Task: estimate the HSE06 result for Mg(BF$_4$)$_2$ (P-3m1).
Answer: calculated direct band gap 10.58 eV

Task: estimate the HSE06 result for Rb$_2$Mn$_3$Te$_4$ (C222).
Answer: calculated direct band gap 2.69 eV

Task: estimate the HSE06 result for Ba$_2$AgBSe$_4$ (C222).
Answer: calculated direct band gap 1.98 eV

Task: estimate the HSE06 result for CF (P-3m1).
Answer: calculated direct band gap 4.69 eV

Task: estimate the HSE06 result for Tl$_2$CuPS$_4$ (C2).
Answer: calculated direct band gap 2.41 eV

Task: estimate the HSE06 result for SbSe$_7$I (P-1).
Answer: calculated direct band gap 1.69 eV

Task: estimate the r2SCAN+U result for Li$_2$CrVO$_4$ (R-3m).
Answer: calculated direct band gap 1.49 eV

Q: What does r2SCAN+D4 give for As5N2S8Cl5 (P1)?
A: The calculated direct band gap is 1.21 eV.

Q: What does HSE06 give for KCd$_4$P$_3$ (R-3m)?
A: The calculated direct band gap is 0.62 eV.

Task: estimate the r2SCAN+rVV10 result for CsAgF$_5$ (P4/nmm).
Answer: calculated direct band gap 0.23 eV

Q: What does HSE06 give for Al$_3$BC$_2$ (P-3m1)?
A: The calculated direct band gap is 2.35 eV, the mass density is 2.75 g cm⁻³ and the E$_{hull}$ (compound itself excluded from the hull) is 13 meV/atom.

Task: estimate the HSE06 result for Tl$_2$ZrBr$_6$ (P4/mnc).
Answer: calculated direct band gap 3.68 eV and bandgap calculated with spin–orbit coupling (SOC) 3.48 eV

Q: What does HSE06 give for Rb$_2$PbBr$_6$ (Fm-3m)?
A: The calculated direct band gap is 0.99 eV.

Q: What does r2SCAN give for FeTa2S6 (P-3)?
A: The calculated direct band gap is 0.68 eV.

Task: estimate the PBE result for α-GaGeTe.
Answer: calculated direct band gap 0.35 eV

Task: estimate the HSE06 result for Lu3SbF12 (Pm).
Answer: calculated direct band gap 6.86 eV

Q: What does HSE06 give for CsCdBS$_3$ (Aem2)?
A: The calculated direct band gap is 3.33 eV.

Q: What does HSE06 give for BiHgS$_2$Cl (C2/m)?
A: The calculated direct band gap is 2.56 eV.

Q: What does HSE06 give for Cs2Sr3Si8 (R-3m)?
A: The calculated direct band gap is 1.63 eV.

Task: estimate the HSE06 result for LaThTeBr$_5$ (Pm).
Answer: calculated direct band gap 2.88 eV

Task: estimate the HSE06 result for K3ZnH5 (I4/mcm).
Answer: calculated direct band gap 4.86 eV

Q: What does HSE06 give for KNbSe$_2$ (P6$_3$/mmc)?
A: The calculated direct band gap is 1.38 eV.

Q: What does HSE06 give for CrI3 (R-3)?
A: The calculated direct band gap is 1.98 eV.
Experiment gives CrI3 (R-3) an optical gap of 1.51 eV (film, 2 layers, 10 K, transmission absorption spectroscopy).

Task: estimate the HSE06 result for NaZn$_2$AlO$_4$ (I-4).
Answer: calculated direct band gap 4.01 eV, mass density 4.26 g cm⁻³ and E$_{hull}$ (compound itself excluded from the hull) 72 meV/atom

Task: estimate the HSE06 result for RbNaSc$_2$O$_4$ (C2/m).
Answer: calculated direct band gap 5.21 eV

Q: What does r2SCAN give for BaPbMnO$_4$ (I4mm)?
A: The calculated direct band gap is 0.97 eV.

Task: estimate the HSE06 result for CsTaBr$_6$ (F-43m).
Answer: calculated direct band gap 2.87 eV

Q: What does r2SCAN+D4 give for Ag$_2$Ga$_3$Cl$_{13}$ (Cm)?
A: The calculated direct band gap is 0.57 eV.

Q: What does HSE06 give for Li$_2$HfN$_2$ (P-3m1)?
A: The calculated direct band gap is 3.85 eV.

Task: estimate the PBE+D3 result for N$_2$S$_4$O$_4$ (P1).
Answer: calculated direct band gap 1.87 eV

Task: estimate the r2SCAN result for K$_3$Cu$_2$O$_4$ (Cmcm).
Answer: calculated direct band gap 0.50 eV

Task: estimate the HSE06 result for high-temperature tetragonal La$_2$NiO$_4$.
Answer: calculated direct band gap 3.10 eV